When K2NiF4-type Cs₂CdCl₄ (No. 139) is calculated with r²SCAN+rVV10, the theoretical least direct gap is 4.26 eV.
We ran DFT (r2SCAN) on K2Sn2O3 (I213) and found that its theoretical least direct gap is 1.54 eV.
When chalcopyrite CuAlSe₂ is calculated with hybrid DFT (HSE06), the theoretical least direct gap is 2.33 eV. In the lab, CuAlSe2 (I-42d) shows a band gap of 2.67 eV (295 K).
We ran r²SCAN+U on rhombohedral double perovskite La₂NiMnO₆ and found that its theoretical least direct gap is 2.39 eV.
We ran hybrid DFT (HSE06) on C1 Na2 O3 (No. 12) and found that its theoretical least direct gap is 6.11 eV.
We ran hybrid DFT (HSE06) on N2 Sr2 Zn1 (No. 139) and found that its theoretical least direct gap is 1.69 eV.
We ran DFT (r2SCAN) on Al2 Ca1 O6 Th1 (No. 31) and found that its theoretical least direct gap is 5.54 eV.
When F1 In1 S2 Sr1 (No. 59) is calculated with hybrid DFT (HSE06), the theoretical least direct gap is 1.80 eV.
When Ba1 O7 U2 (No. 139) is calculated with hybrid DFT (HSE06), the theoretical least direct gap is 3.20 eV.
When BeWN2 (P63mc) is calculated with hybrid DFT (HSE06), the theoretical least direct gap is 2.02 eV.
When F6 Hg1 Pb2 (No. 71) is calculated with hybrid DFT (HSE06), the theoretical least direct gap is 4.43 eV.
We ran hybrid DFT (HSE06) on Ba2 K1 Na1 O8 V2 (No. 164) and found that its theoretical least direct gap is 5.44 eV.